Calculated properties

formula & space group & system & method & result & experimental value \\
\hline
MgTe & Fm-3m & +1.5% biaxial strain in the (001) plane & r2SCAN & computed electronic band gap 0.9 eV & unstrained MgTe (zincblende, F-43m): band gap 3.4 eV (direct, low temperature) \\
ordered MoS$_{1.5}$Se$_{0.5}$ & P$\bar{6}$m2 & P$\bar{6}$m2 site ordering, fraction of unlike pairs = 20% & PET-MAD-S 1.6+D3(BJ) (machine-learned potential) & formation energy from the elements -1.0 eV/atom & - \\
PtSTe & P-6m2 & - & PBE & near-Fermi-level density of states (DOS, window half-width ≈ 0.2 eV) 0.565 states/eV per atom & - \\
Pt3Fe & C2/m & - & SevenNet-0 (machine-learned potential) & formation energy from the elements -0.1 eV/atom & Pt3Fe (Pm-3m): formation enthalpy -82.6 kJ/mol (give or take 0.024) \\
PbSn$_{2}$Si & Pmm2 & - & PET-OMat-S (machine-learned potential) & G$_{VRH}$ 18.55 GPa; Hill-averaged Young's modulus 47.82 GPa & - \\
InGaS2 & - & sheet, +3% uniaxial strain in its plane, at right angles to a shortest lattice vector & PBE0@PBE & computed electronic band gap 3.3 eV & - \\
La3LuO6 & Pm & - & PBE & shortest Lu–neighbor distance in the first coordination shell 2.153 Å; longest Lu–neighbour distance in the first coordination sphere 2.431 Å & - \\
ScTaSb2Cl2 & P2/m & - & PBE+D3(BJ) & cell volume per atom 23 Å³ per atom & - \\